compound, symmetry, method, net spin moment [μB/atom], expt.
Fe2PtH, I4mm, r2SCAN, 0.00, -
PbSnTe2, "P4/mmm, no. 123", r2SCAN+rVV10, 0.00, -
gamma-NaFeO2, -, HSE06, 0.00, "NaFeO2 (R-3m): saturation moment per atom = 1.25 μB (in a saturating field, pulsed-field magnetization to 25 T)"
NiCuCd2Zn2, "C2/m, no. 12", r2SCAN+rVV10, 0.00, -
WOSe, "P21/m, no. 11", r2SCAN+rVV10, 0.00, -
Sc4Si, "P-421c, no. 114", r2SCAN, 0.40, -
ZrRu2O7, "Cmmm, no. 65", r2SCAN+rVV10, 0.00, -
Fr4Sr3CaBi4, Pm, r2SCAN+rVV10, 0.00, -